Simulation summary

compound; symmetry; system; theory; ionization energy [eV]; experiment
InAlO₃; P6₃/mmc, No. 194; (10-10)-oriented surface, top layer AlO₂, then In₂O₂, from the bulk band edges; DFT-HSE06; 6.95; -
Na(H₃PO₄)(HSO₄); P2₁, No. 4; (10-1)-oriented surface, top layer NaHO, then O, from the bulk band edges; r²SCAN+rVV10; 7.80; -
pyrochlore Mn₂In₂O₇; -; (110)-oriented surface, top layer half a layer of MnIn, then 2 O, from the bulk band edges; DFT-HSE06; 6.83; -
GeS (germanium monosulfide); P4/nmm, No. 129; (103)-oriented surface, top layer S, then Ge, from the bulk band edges; r²SCAN+rVV10; 4.70; GeS (orthorhombic layered, Pnma): ionisation energy = 5.74 eV (XPS)
LaNiBi; F-43m; (111) surface, ending in La over Ni, from the bulk band edges; DFT-r2SCAN; 2.54; -
La₃Gd₅O₁₂; I2₁2₁2₁, No. 24; (101)-oriented surface, top layer GdO, then O and Gd₂O₂, from the bulk band edges; DFT-HSE06; 5.51; -
Bi2(SeO3)3; P21/c; (10-1) surface, ending in O over O and 2 Se, from the bulk band edges; DFT-r2SCAN; 6.76; -
double perovskite NiMnIn₂O₆; -; (111)-oriented surface, top layer 3 O, then O, from the bulk band edges; DFT-HSE06; 7.16; -